ZnCu<sub>2</sub>SiTeSe<sub>3</sub> (No. 8); r2SCAN; computed bandgap: 0.67 eV
VScO<sub>4</sub> (No. 63); HSE06; computed bandgap: 4.71 eV; vs expt.: VScO4 (I41/amd): optical gap 3.49 eV (77 K, lowest band of the luminescence excitation spectrum)
cubic ZnS; HSE06; computed bandgap: 3.43 eV; vs expt.: band gap 3.8 eV (zincblende, direct)
Cd<sub>2</sub>HgMgSe<sub>4</sub> (No. 121); r2SCAN+rVV10; computed bandgap: 1.11 eV